Calculated properties

r²SCAN run on BaRuFeS6 (P-6m2) finished: volume = 22.6 Å^3/atom
r²SCAN run on orthorhombic FeAl (Imma, #74) finished: volume = 12.7 Å^3/atom; vs measured: FeAl (Pm-3m): volume 12.32 Å³/atom (diffraction)
GGA-PBEsol run on tetragonal Mg3Ca (I4/mmm, #139) finished: volume = 26.4 Å^3/atom
GGA-PBEsol run on AgBSe2 (Cc), at 8 GPa finished: volume = 16.6 Å^3/atom
PET-OMat-S+D3(BJ) (machine-learned potential) run on chalcostibite CuSbS2 (Pnma, #62) finished: volume = 20.1 Å^3/atom; vs measured: volume 20.70 Å³/atom (diffraction)
SG4 run on trigonal Ga5AlN2P4 (P3m1, #156), +1.6% (11-20) biaxial strain finished: volume = 17.3 Å^3/atom
MS-B86bl run on TaTi2N3 (R32) finished: volume = 10.2 Å^3/atom
GGA-PBEsol run on orthorhombic TiW2TaSi4 (Pmm2, #25) finished: volume = 14.8 Å^3/atom